Computed values

PBE+D3(BJ) gives W3NbS8 (P-6m2) (+3% biaxial strain in the (0001) plane, other dimensions held) an energy relative to the unstrained cell of 26.30 meV/atom and a mean in-plane stress, positive in tension of 7.719 GPa.
GGA-PBE gives a 2D sheet of BN an electron affinity of 1.16 eV.
PBE+U predicts that NaYNi2F8 (I422) has a volume of 12.6 Å³/atom.
HSE06@PBE gives In$_2$GaAlO$_6$ (R3) a theoretical band gap of 3.76 eV.
r²SCAN predicts that AlH3 (R-3c) has a volume of 8.3 Å³/atom. As measured, AlH3 (Pnnm) has a volume of 9.52 Å³/atom (293 K, diffraction).
PET-MAD-S 1.6 (machine-learned potential) predicts that Ti$_3$PdSi$_4$ (Pm) ((001)-plane biaxial strain: -2%) has a volume of 14.6 Å³/atom.
GGA-PBE predicts that Sm$_3$Y$_3$V$_3$Fe$_{20}$ (R3m) has a lattice constant a of 8.523 Å and a lattice constant c of 20.96 Å.
PBE+U predicts that Na$_4$Ni$_3$ZnF$_{12}$ (Im$\bar{3}$m) has a volume of 12.8 Å³/atom.